Calculated properties

NbO10Ta3 [Pmm2] / HSEsol / theoretical max. energy gap near E_F 3.077 eV / theoretical E_gap (HOMO-LUMO) 3.077 eV
Cs2O [R-3m], neutral Cs vacancy, 36-atom cell / B3LYP / theoretical max. energy gap near E_F 0.968 eV / theoretical E_gap (HOMO-LUMO) 0.799 eV / net spin magnetic moment per cell 1 μ_B / maximum site-projected spin moment 0.241 μ_B [experiment: undoped Cs2O (R-3m): band gap 2.0 eV]
HfS3SeSn [P3m1] / PBEsol0 / theoretical max. energy gap near E_F 1.902 eV / theoretical E_gap (HOMO-LUMO) 1.902 eV
AlGaN2 [P3m1], In atom occupying an Al lattice site (site 2 of 2), on 1 of 8 sublattice sites / HSE06@PBE / theoretical max. energy gap near E_F 3.806 eV / theoretical E_gap (HOMO-LUMO) 3.806 eV
pyrargyrite silver thioantimonite, Sn atom occupying a Sb lattice site, on 1 of 6 sublattice sites / HSE06+D3(BJ) / theoretical max. energy gap near E_F 1.301 eV / theoretical E_gap (HOMO-LUMO) 0.000 eV / maximum site-projected spin moment 0.043 μ_B [experiment: undoped Ag3SbS3 (pyrargyrite, R3c): band gap 1.84 eV (powder, diffuse reflectance spectroscopy)]
LiNaO6Ta2 [R3] / HSE06@PBE / theoretical max. energy gap near E_F 5.204 eV / theoretical E_gap (HOMO-LUMO) 5.204 eV
AlInSb2 [P3m1], neutral antisite Al on the Sb sublattice (next to 1 Al and 3 In), supercell of 36 atoms / r2SCAN meta-GGA / theoretical max. energy gap near E_F 0.575 eV / theoretical E_gap (HOMO-LUMO) 0.000 eV
Ge4N8SiSn [Pm], S atom occupying a N lattice site (site 5 of 8), 12.5% S substitution / PBEsol+D3 / theoretical max. energy gap near E_F 0.816 eV / theoretical E_gap (HOMO-LUMO) 0.000 eV